Simulation summary

| compound | symmetry | case | measured | functional | remark | result |
|---|---|---|---|---|---|---|
| Nb2TaN | Cmmm, orthorhombic | - | - | AM05 | - | calculated bandgap 0.0 eV |
| Li4BaSb2 | R-3m | - | - | PBEsol | - | mh* (harmonic average over directions) 0.319 m₀; Voigt–Reuss–Hill shear modulus 24.48 GPa; Young's modulus (Voigt–Reuss–Hill average) 58.17 GPa; elastic stiffness c11 73.37 GPa; elastic stiffness c12 12.90 GPa |
| PtNbSi | P63mc, hexagonal | - | - | optB88-vdW | - | electronic DOS in a window of about ±0.2 eV centered on the Fermi energy 0.738 states/eV per atom |
| AlAgP2Se5S | P1, triclinic | - | - | BEEF-vdW | - | mh* (harmonic average over directions) 0.933 m₀ |
| GaNi2Ta | P4/mmm, tetragonal | - | - | PBEsol | - | θD^el 351.3 K |
| IrAsO4 | I41md | - | - | r²SCAN | - | electronic DOS in a window of about ±0.4 eV centered on the Fermi energy 0.297 states/eV per atom; max. atomic spin moment ms 0.000 Bohr magnetons |
| PdPtTa2 | Cmmm, orthorhombic | (001) in-plane biaxial strain of +0.5% | - | optB88-vdW | - | electronic DOS in a window of about ±0.2 eV centered on the Fermi energy 0.681 states/eV per atom; Fermi-surface average of vF 5.205 10⁵ m/s; total energy per atom referenced to zero strain 1.000 meV/atom; half-trace of the in-plane stress tensor (compression negative) 2.313 GPa |
| RhLaAs | I41md, tetragonal | (001) in-plane biaxial strain of -2.25% | - | r²SCAN | - | (001) out-of-plane strain 2.740 % |
| AgCu3Ba2O4 | C2/m, monoclinic | under 1.5 GPa pressure | - | r2SCANh | - | calculated Eg (direct) 2.675 eV |
| Hg2Mg2STe3 | Pmm2, orthorhombic | - | - | r²SCAN | - | atomic volume 32 Å³ per atom |
| NbTaZn4N6 | C2, monoclinic | - | - | r²SCAN | - | E_form -0.6 eV atom⁻¹ |
| Zn2Fe2OSe3 | C222, orthorhombic | - | - | HSE06 | doubtful | calculated bandgap 1.8 eV |
| LaYInZn | F-43m | - | - | PBEsol+SOC | without LO-TO splitting | highest phonon wavenumber at q = 0 (without LO–TO splitting) 136 1/cm |
| ZnMgO2 | P-3m1, trigonal | under 10 GPa pressure | - | SCAN+rVV10 | - | atomic volume 9 Å³ per atom |
| Ga2Zn2ScSr | P-3m1, trigonal | - | - | PBEsol | - | E_form -0.5 eV atom⁻¹ |
| AlCuMg | Imma, orthorhombic | under 15 GPa pressure | - | r²SCAN | - | atomic volume 14 Å³ per atom |
| CaNaCs2F6 | Fm-3m, cubic | under 6 GPa pressure | - | PBEsol | without LO-TO splitting | highest phonon wavenumber at q = 0 (without LO–TO splitting) 449 1/cm |
| FeMn3Ti2 | R-3m, rhombohedral | - | - | r²SCAN | doubtful | atomic volume 13 Å³ per atom |
| ZnTe | P3m1 | - | ZnTe (zinc blende, F-43m): highest zone-centre phonon 177 cm⁻¹ (single crystal, 300 K, off-resonance Raman) | HSE06 | without LO-TO splitting | highest phonon wavenumber at q = 0 (without LO–TO splitting) 203 1/cm |
| InAlLa2Mg4O2 | I4/mmm, tetragonal | - | - | HISS | - | atomic volume 20 Å³ per atom |
| perovskite KZnF3 | Pm-3m | -1.5% biaxial strain in the (001) plane | - | PBEsol | - | calculated bandgap 3.7 eV |
| Y2AsO2 | I4/mmm, tetragonal | - | - | HSE06 | - | calculated bandgap 0.0 eV |
| B33 NiTi | Cmcm | - | - | PBEsol | - | electronic DOS in a window of about ±0.2 eV centered on the Fermi energy 0.680 states/eV per atom; Fermi-surface average of vF 2.147 10⁵ m/s |
| Ta3MoN4 | P-6m2 | - | - | r²SCAN | - | E_form -1.1 eV atom⁻¹ |